Dy3CuGeSe7 (P63): theory against experiment

### Density
| source | value | notes |
|---|---|---|
| r²SCAN | 6.98 g/cm³ | calculated |
| measured | 7.118 g/cm³ | hexagonal, single crystal, calculated from X-ray cell |

### Volume
| source | value | notes |
|---|---|---|
| r²SCAN | 23.3 Å³/atom | calculated |
| measured | 22.87 Å³/atom | 153 K, diffraction |